We ran r2SCAN on tetragonal MnAu4 (I4/m) and found that its bulk modulus is 142 GPa. We ran r2SCAN on rhombohedral Si2BP (R3m) and found that its bulk modulus is 112 GPa. We ran r2SCAN on hexagonal Ti5Si3B (P6_3/mcm) and found that its bulk modulus is 160 GPa. When Pd5InAs (P4/mmm) is calculated with r2SCAN, the bulk modulus is 160 GPa. We ran r²SCAN+rVV10 on tetragonal Pb2IClF2 (P4/nmm) and found that its bulk modulus is 35 GPa. We ran r2SCAN on BaSF (C2/m) and found that its bulk modulus is 48 GPa. When BaGa3Sn (I4mm) is calculated with r²SCAN+rVV10, the bulk modulus is 52 GPa. When orthorhombic Fe4O5 (Cmcm) is calculated with r²SCAN+U, the bulk modulus is 189 GPa. Measurements on it find a bulk modulus of 190 GPa (single-crystal and powder X-ray diffraction in neon).